{"formula": "Ba3Zr2PbO9", "sg": "P-3m1", "case": "Ta substituting for Zr, 1 in 6", "xc": "r²SCAN", "lattice constant a [Å]": 5.990, "lattice constant c [Å]": 7.346, "mean distance from the doped site to its 6 nearest neighbours [Å]": 1.997, "change in volume per atom [%]": 0.626}
{"formula": "TaNb6C2N5", "sg": "#187", "case": "Pb_Nb center (site 1 of 3), 16.7% Pb doping", "xc": "r²SCAN", "lattice constant a [Å]": 3.029, "lattice constant c [Å]": 21.49, "mean distance from the doped site to its 6 nearest neighbours [Å]": 2.840, "change in volume per atom [%]": 10.64}
{"formula": "Ca3Au4", "sg": "#148", "case": "Ag_Au center (site 1 of 3), 1 in every 16 substituted", "xc": "r²SCAN", "lattice constant a [Å]": 13.81, "lattice constant c [Å]": 5.886, "mean distance from the doped site to its 8 nearest neighbours [Å]": 2.988, "change in volume per atom [%]": -0.167}
{"formula": "MgCu4Bi", "sg": "#216", "case": "Sn_Bi center, 25% Sn doping", "xc": "r²SCAN", "lattice constant a [Å]": 7.118, "mean distance from the doped site to its 16 nearest neighbours [Å]": 2.942, "change in volume per atom [%]": -1.810}
{"formula": "cubic LaMn7O12", "case": "Co_Mn center (4-fold site), 1 in every 14 substituted", "xc": "r²SCAN", "lattice constant a [Å]": 7.439, "mean distance from the doped site to its 4 nearest neighbours [Å]": 1.998, "change in volume per atom [%]": -0.733}
{"formula": "Pt5S5Se3Te2", "sg": "#156", "xc": "r2SCAN+D3(BJ)", "lattice constant a [Å]": 3.710, "lattice constant c [Å]": 25.38}
{"formula": "LaGa2Si2", "sg": "#164", "case": "As_Si center, 1 in every 18 substituted", "xc": "r²SCAN", "lattice constant a [Å]": 4.308, "lattice constant c [Å]": 6.808, "mean distance from the doped site to its 4 nearest neighbours [Å]": 2.631, "change in volume per atom [%]": 0.394}
{"formula": "HfBr2I2", "sg": "#2", "case": "Te_I center, 1 in every 12 substituted", "xc": "r2SCAN+D3(BJ)", "lattice constant a [Å]": 6.984, "lattice constant b [Å]": 7.114, "lattice constant c [Å]": 7.908, "mean distance from the doped site to its 2 nearest neighbours [Å]": 2.925, "change in volume per atom [%]": -0.835}
{"formula": "HfVS2Se2", "case": "Sb_Se center (next to 2 Hf and 1 V) in a sheet, 1 in every 12 substituted", "xc": "GGA-PBEsol", "lattice constant a [Å]": 3.464, "lattice constant b [Å]": 5.986, "height between the outermost atoms [Å]": 3.486, "change in area per atom [%]": 0.181}
{"formula": "ZnInAsSe", "sg": "R3m", "xc": "HSE", "lattice constant a [Å]": 4.204, "lattice constant c [Å]": 20.43, "density [g/cm³]": 5.321, "mean distance to the nearest neighbour [Å]": 2.511, "shortest distance between two atoms [Å]": 2.449}
{"formula": "K2ZnF4", "sg": "I4/mmm", "observed": "a = 4.058, c = 13.109 Å (diffraction)", "xc": "HSE", "lattice constant a [Å]": 4.087, "lattice constant c [Å]": 13.14}
{"formula": "In3GaP2As2", "sg": "#160", "xc": "r²SCAN", "lattice constant a [Å]": 4.168, "lattice constant c [Å]": 81.95}
{"formula": "wurtzite-stannite copper zinc silicon selenide", "case": "As_Cu center, 1 in every 8 substituted", "xc": "r²SCAN", "lattice constant a [Å]": 7.750, "lattice constant b [Å]": 6.903, "lattice constant c [Å]": 6.508, "change in volume per atom [%]": 2.971}
{"formula": "Sr2CuGa", "sg": "#160", "case": "Ca_Sr center (site 1 of 2), 1 in every 14 substituted", "xc": "r²SCAN", "lattice constant a [Å]": 4.386, "lattice constant c [Å]": 23.92, "mean distance from the doped site to its 6 nearest neighbours [Å]": 3.101, "change in volume per atom [%]": -1.169}
{"formula": "Ta2Nb3VN6", "sg": "#187", "case": "W_Nb center (site 2 of 2), 1 in every 12 substituted", "xc": "r²SCAN", "lattice constant a [Å]": 2.933, "lattice constant c [Å]": 16.57, "mean distance from the doped site to its 6 nearest neighbours [Å]": 2.160, "change in volume per atom [%]": -0.259}
{"formula": "Hf2TiSSe5", "sg": "Cm", "case": "P substituting for Se (site 5 of 5), 1 in 15", "xc": "r2SCAN+D3(BJ)", "lattice constant a [Å]": 13.61, "lattice constant b [Å]": 3.659, "lattice constant c [Å]": 8.736, "mean distance from the doped site to its 3 nearest neighbours [Å]": 2.454, "change in volume per atom [%]": -1.883}
{"formula": "Hf4InC2Sb", "case": "(11-20) film, about 8 Å thick (on the ordered crystal's own axes)", "xc": "GGA-PBEsol", "lattice constant a [Å]": 5.762, "lattice constant b [Å]": 14.25, "mean distance to the nearest neighbour [Å]": 2.378, "height between the outermost atoms [Å]": 7.612}
{"formula": "CdI2-type silicon disulfide", "case": "Se_S center, 2.08% Se doping", "xc": "HSE06+D3", "lattice constant a [Å]": 3.261, "lattice constant c [Å]": 5.982, "mean distance from the doped site to its 3 nearest neighbours [Å]": 2.409, "change in volume per atom [%]": 0.495}
{"formula": "molybdenum mononitride", "sg": "#194", "case": "Rh_Mo center (site 1 of 2), 1 in every 16 substituted", "xc": "r²SCAN", "lattice constant a [Å]": 2.851, "lattice constant c [Å]": 11.42, "mean distance from the doped site to its 6 nearest neighbours [Å]": 2.306, "change in volume per atom [%]": 0.479}
{"formula": "BaY2S3", "sg": "#164", "case": "Sc_Y center, 1 in every 8 substituted", "xc": "r²SCAN", "lattice constant a [Å]": 4.013, "lattice constant c [Å]": 10.28, "mean distance from the doped site to its 6 nearest neighbours [Å]": 2.709, "change in volume per atom [%]": -1.293}
{"formula": "Ti2TaNbO8", "sg": "#71", "xc": "r²SCAN", "lattice constant a [Å]": 6.059, "lattice constant b [Å]": 6.596, "lattice constant c [Å]": 6.717, "density [g/cm³]": 6.155, "mean distance to the nearest neighbour [Å]": 1.991, "shortest distance between two atoms [Å]": 1.981}
{"formula": "VPt3Se6Te2", "sg": "#164", "case": "Bi_Pt center (next to 6 Te), 1 in every 9 substituted", "xc": "r2SCAN+rVV10", "lattice constant a [Å]": 3.715, "lattice constant c [Å]": 23.45, "mean distance from the doped site to its 6 nearest neighbours [Å]": 2.983, "change in volume per atom [%]": 6.531}
{"formula": "MnIr4Ga3", "sg": "#139", "case": "Fe_Mn center, 1 in every 4 substituted", "xc": "r²SCAN", "lattice constant a [Å]": 4.276, "lattice constant c [Å]": 12.10, "mean distance from the doped site to its 8 nearest neighbours [Å]": 2.609, "change in volume per atom [%]": -0.197}
{"formula": "HgZn3Se3Te", "sg": "#6", "xc": "HSE", "lattice constant a [Å]": 7.259, "lattice constant b [Å]": 4.194, "lattice constant c [Å]": 7.280, "β of the conventional cell [°]": 109.6}